DFT results

TaTi3Si4 (Pm) by PBEsol -> average DOS within approximately ±0.2 eV of the Fermi level 0.480 states/eV per atom
CrAu4 (I4/m, No. 87), uniaxially strained by +1% along [100] by PW91 -> average DOS within approximately ±0.2 eV of the Fermi level 0.490 states/eV per atom, near-EF spin polarization 27.57 %, maximum site-projected spin moment 3.347 μ_B [experiment: unstrained CrAu4 (Au4X structure, I4/m): ordered moment 3.2 μB (for Cr, literature magnetic measurement)]
Mo3Cr3Si2 (R32, No. 155) by PBEsol -> average DOS within approximately ±0.2 eV of the Fermi level 0.643 states/eV per atom
Ni3Cu2Al5 (P4/mmm, No. 123), uniaxially strained by +3% along [110] by PBE (remark: doubtful: the k-mesh, or the interpolation on it, may be too coarse) -> average DOS within approximately ±0.2 eV of the Fermi level 0.269 states/eV per atom
NiAuSn8 (C222), -2.25% uniaxial strain along [010], other dimensions held by PBE -> average DOS within approximately ±0.2 eV of the Fermi level 0.360 states/eV per atom
InBNSb (P3m1, No. 156), (0001) biaxial strain, ε = +1.2% by LDA -> average DOS within approximately ±0.2 eV of the Fermi level 0.127 states/eV per atom, strain energy 3.241 meV per atom, half-trace of the in-plane stress tensor (compression negative) 2.820 GPa
CrB-type vanadium monoboride, (001) biaxial strain, ε = +1.5% by SCAN -> average DOS within approximately ±0.2 eV of the Fermi level 0.297 states/eV per atom, average Fermi velocity 3.949 10⁵ m/s
Zr2TiVSi4 (Pmm2, No. 25), at 3 gigapascals by PBEsol -> average DOS within approximately ±0.2 eV of the Fermi level 0.510 states/eV per atom